Simulation summary

| crystal | space group | experimental value | theory | remark | result |
|---|---|---|---|---|---|
| α-SnS | Pnma | smallest direct gap 1.3 eV (orthorhombic, bulk) | r²SCANh | - | calculated least direct gap 1.95 eV |
| cubic zirconium tungstate | P213 | a = 9.149 Å (298 K, powder X-ray diffraction) | r²SCAN+D3 | D3 may have made this false | lattice constant a 9.190 Å |